DFT results

the lithium manganese chloride Li₆MnCl₈ in Fm3̄m was studied in DFT (PBE), where its volume equals 18.6 Å³/atom.
Rb2N2O3Se2S in Pm was studied in MACE-MPA-0+D3(BJ) (machine-learned potential), where its volume equals 23.8 Å³/atom.
Within DFT (r2SCAN), orthorhombic cesium lead bromide in Pnma is found to have a volume of 38.3 Å³/atom. As measured, it has a volume of 39.83 Å³/atom (diffraction).
Within PET-OMat-S (machine-learned potential), the indium gallium aluminum oxide InGaAl₂O₆ in Cm (+3% biaxial strain in the (010) plane) is found to have a volume of 11.7 Å³/atom.
VSiC2 in P63mc was studied in PET-OMat-S (machine-learned potential), where its volume equals 11.1 Å³/atom.
the strontium mercury molybdenum oxide Sr₂HgMoO₆ in Fm3̄m (at 7.5 GPa) was studied in AM05, where its volume equals 13.7 Å³/atom.
CuAu-ordered GaAlN2 in P-4m2 (-1.5% uniaxial strain along [001]) was studied in revTPSS, where its volume equals 11.0 Å³/atom.
Within SevenNet-0 (machine-learned potential), the tantalum vanadium germanide Ta₃V₇Ge₆ in P6̄2m (+3% biaxial strain in the (10-10) plane) is found to have a volume of 15.3 Å³/atom.
Within DFT (r2SCAN), CaIn2 in P63/mmc (-1.2% biaxial strain in the (0001) plane) is found to have a volume of 26.6 Å³/atom.
the strontium hafnium titanium oxide Sr₂HfTiO₆ in P4/mmm (at 10 GPa) was studied in DFT (PBE), where its volume equals 12.6 Å³/atom.
MgLaHg2 in Fm-3m (-1% uniaxial strain along [110]) was studied in DFT (PBE), where its volume equals 25.7 Å³/atom.
Within MACE-MPA-0 (machine-learned potential), ordered PtIn₁.₅Ga₀.₅ in P4̄m2 (-2% uniaxial strain along [100]) is found to have a volume of 21.5 Å³/atom.
Within DFT (r2SCAN), rutile-type ZrO2 in P42/mnm is found to have a volume of 12.9 Å³/atom. Measurements on ZrO2 (P21/c) find a volume of 11.74 Å³/atom (diffraction).
matlockite-type yttrium oxychloride (+3% biaxial strain in the (001) plane) was studied in MACE-MPA-0 (machine-learned potential), where its volume equals 17.3 Å³/atom. As measured, unstrained YOCl (P4/nmm) has a volume of 16.75 Å³/atom (diffraction).
ZnSnSi₂O₇ in C2 was studied in DFT (PBE), where its volume equals 11.7 Å³/atom.
Within DFT (r2SCAN), HfTiZr2O8 in I-42m is found to have a volume of 11.0 Å³/atom.